Computed values

Crystal; Symmetry; Theory; Result; measured
full-Heusler Ni2TiIn; -; DFT (r2SCAN); "m_spin(Ni) 0.00 μB; m_spin(Ti) 0.00 μB"; -
millerite (NiS); -; DFT (PBE); m_spin(Ni) 0.00 μB; NiS (P63/mmc): ordered moment 1.45 μB (powder, for Ni, 4.2 K, neutron diffraction)
O'3-NaNiO2; C2/m, no. 12; MS2; m_spin(Ni) 0.81 μB; ordered moment 1 μB (monoclinic Jahn-Teller distorted layered structure, powder, for Ni, neutron diffraction)
NiWO4; P2/c; r2SCAN+D3; m_spin(Ni) 1.63 μB; ordered moment 2.25 μB (for Ni, by neutron diffraction, on a single crystal)
MgNi3C; Pm-3m; DFT (PBE); m_spin(Ni) 0.00 μB; -
pyrite-type NiS2; -; RPBE; m_spin(Ni) 0.85 μB; ordered moment 1.205 μB (for Ni, 1.5 K, time-of-flight neutron powder diffraction)
ilmenite NiTiO3; R-3, no. 148; DFT (PBEsol); m_spin(Ni) 1.45 μB; ordered moment 2.2 μB (trigonal, for Ni, 4.2 K)
L21 Ni2VGa; -; DFT (r2SCAN); "m_spin(Ni) 0.00 μB; m_spin(V) 0.00 μB"; -
cubic perovskite KNiF3; -; BLYP; m_spin(Ni) 1.56 μB; ordered moment 2.2 μB (cubic, for Ni, 4.2 K)
BaNiF4; Cmc21, no. 36; PBE+D3; m_spin(Ni) 1.58 μB; ordered moment 2 μB (for Ni, approximate, moments along b)
polydymite (Ni3S4); -; DFT (r2SCAN); m_spin(Ni) 0.47 μB; -